Simulation summary

With DFT-PBEsol, we obtain for Co$_4$SiGe in Imma (remark: without LO-TO splitting) an ω$_{max}$(Γ) of 433 1/cm.
With DFT-HSE06, we obtain for ZrSi$_2$ (zirconium disilicide) in Cmcm (under 6 GPa) a V/N of 15.9 Å³/atom. Measurements on ZrSi2 (Cmcm) at ambient pressure find a volume of 16.71 Å³/atom (diffraction).
With SevenNet-l3i5 (machine-learned potential), we obtain for RbCrS$_2$ in R3m a G$_H$ of 29.10 GPa, a polycrystalline Young's modulus (Hill) of 73.58 GPa, an elastic stiffness coefficient c$_{11}$ of 92.23 GPa, an elastic stiffness coefficient c$_{12}$ of 34.41 GPa, an elastic stiffness coefficient c$_{13}$ of 27.55 GPa and an elastic stiffness coefficient c$_{33}$ of 104.8 GPa.
Calculations on Ba$_2$SrRuO$_6$ in I4/m (biaxially strained by -1.5% in the (001) plane, cell otherwise fixed) with r²SCAN+D3(BJ) (remark: not the ground state) yield a magnetization M of 0.20 μB per atom.
Calculations on CsRbK$_2$Zn$_2$O$_4$ in Amm2 with r²SCAN+D3(BJ) (remark: doubtful) yield a m$_h$* (harmonic average over directions) of 1.611 mₑ.
With DFT-r2SCAN, we obtain for SrCaSn$_2$Te$_3$S in Pm an avg. distance from Te to its 6 NNs of 3.249 Å and an avg. distance from S to its 6 NNs of 3.133 Å.
With rSCAN, we obtain for Ba$_2$MgO$_3$ in P$\bar{3}$m1 a m$_h$* (harmonic average over directions) of 1.037 mₑ.
Calculations on Zr$_2$CN in P4mm with DFT-PBEsol yield an electronic DOS in a window of about ±0.4 eV centered on the Fermi energy of 0.256 states/eV per atom.
Calculations on Hf$_8$Pd in I4/mmm (under 3 GPa) with SevenNet-l3i5 (machine-learned potential) yield a V/N of 20.7 Å³/atom.
With DFT-PBEsol, we obtain for RuPSe in P2$_1$/c (remark: without LO-TO splitting) an ω$_{max}$(Γ) of 392 1/cm.
Calculations on thortveitite-type indium pyrosilicate (uniaxial [010] strain of -2.4%) with r²SCANh (remark: doubtful: the step to a band edge, which was taken from another method's bands, may not hold here) yield a theoretical band gap of 4.62 eV.
Calculations on Mn$_8$FeCoGa$_2$ in P$\bar{1}$ with PET-OMat-S (machine-learned potential) yield a formation energy per atom of -0.05 eV per atom.
With LAK, we obtain for Mo$_2$SnS$_6$ in P$\bar{3}$m1 an electronic DOS in a window of about ±0.2 eV centered on the Fermi energy of 0.272 states/eV per atom.
With DFT-r2SCAN, we obtain for delafossite ScCuO$_2$ in R$\bar{3}$m (uniaxial [1$\bar{1}$00] strain of -1.6%) a c lattice constant of 17.09 Å, a theoretical density of 4.630 g cm⁻³, a nearest-neighbor distance averaged over all atoms of 1.892 Å, a minimum first-shell coordination distance d$_{min}$ of O of 1.823 Å, a maximum distance from O to its first-shell neighbors of 1.823 Å and a strain averaged over the two transverse directions of 0.357 %. When unstrained ScCuO2 (3-layer polytype, R-3m) is measured, a = 3.223, c = 17.071 Å (powder X-ray diffraction).
With DFT (LDA), we obtain for Ag$_2$HgGeSe$_2$Te$_2$ in Fmm2 a formation energy per atom of -0.08 eV per atom.
Calculations on HfAu$_4$ in I4/m with BEEF-vdW yield a V/N of 18.6 Å³/atom.
Calculations on chalcopyrite lithium selenoindate with DFT-r2SCAN yield a theoretical band gap of 2.12 eV. When LiInSe2 (Pna21) is measured, the band gap is 2.85 eV.
Calculations on SiS$_2$ (silicon(IV) sulfide) in P3$_2$21 (under 4.5 GPa) with DFT-r2SCAN yield a V/N of 19.7 Å³/atom. In the lab, SiS2 (I-42d) at ambient pressure shows a volume of 21.34 Å³/atom (diffraction).
With DFT-PBEsol, we obtain for layered lithium cobalt dioxide (uniaxial [1$\bar{1}$00] strain of +3.6%) a total energy per atom referenced to zero strain of 9.814 meV/atom and a uniaxial stress σ (positive in tension) of 10.99 GPa.
With M06, we obtain for NaPN$_2$ in I$\bar{4}$2d (using the CuPN$_2$ cell parameters) a theoretical minimum vertical band gap of 7.153 eV.
Calculations on Sn$_2$Ge$_2$S$_3$Se in Cm with DFT-r2SCAN (remark: doubtful: it relaxed to a cell whose proportions differ from the given one's by over 8%) yield a V/N of 24.3 Å³/atom.
With r²SCAN+D3(BJ), we obtain for Zr$_3$S$_3$Se$_2$Te in Cm (biaxially strained by +1.5% in the (001) plane, cell otherwise fixed) a theoretical band gap of 0.41 eV.
With SOGGA, we obtain for RbLiPtF$_6$ in P312 (remark: without LO-TO splitting) an ω$_{max}$(Γ) of 588 1/cm.
With DFT-r2SCAN, we obtain for LaRhSn$_3$ in I4mm a theoretical density of 7.916 g cm⁻³, a nearest-neighbor distance averaged over all atoms of 2.743 Å, an a of 4.782 Å, a c lattice constant of 10.97 Å and a d$_{avg}$ (Sn site to first-shell neighbours) of 2.886 Å.
Calculations on InGaAl2P4 in Cm (-4.5% biaxial strain in the (001) plane) with DFT-r2SCAN (remark: without LO-TO splitting) yield an ω$_{max}$(Γ) of 479 1/cm.
With DFT (LDA), we obtain for Y$_3$AlN in Pm$\bar{3}$m a bulk modulus B$_0$ of 101 GPa.
With MGGAC, we obtain for Sn$_2$GeSiO$_8$ in C2/m an average electron effective mass of 0.28 mₑ.
Calculations on Ti$_3$Zn$_2$Ga in P4/mmm (biaxial ε$_∥$ = -0.75%, (001) plane) with DFT-HSE06 yield an electronic DOS in a window of about ±0.2 eV centered on the Fermi energy of 0.682 states/eV per atom, a total energy per atom referenced to zero strain of 0.881 meV/atom and an average in-plane stress (tensile positive) of -1.425 GPa.
With DFT-HSE06, we obtain for Fe$_6$TlGe in P4/mmm a magnetization M of 2.24 μB per atom.
Calculations on Mg3V2O8 in R-3m with DFT-HSE06 yield a theoretical band gap of 4.98 eV. In the lab, Mg3V2O8 (Cmce) shows an optical gap of 3.85 eV (fundamental absorption boundary, optical absorption).
Calculations on V$_6$SiAs in Pm$\bar{3}$ with DFT-HSE06 yield an electronic DOS in a window of about ±0.2 eV centered on the Fermi energy of 0.698 states/eV per atom.
With rVV10, we obtain for rock-salt cadmium monosulfide in Fm$\bar{3}$m (biaxially strained by +1% in the (110) plane, cell otherwise fixed) a total energy per atom referenced to zero strain of 2.161 meV/atom and an average in-plane stress (tensile positive) of 1.605 GPa.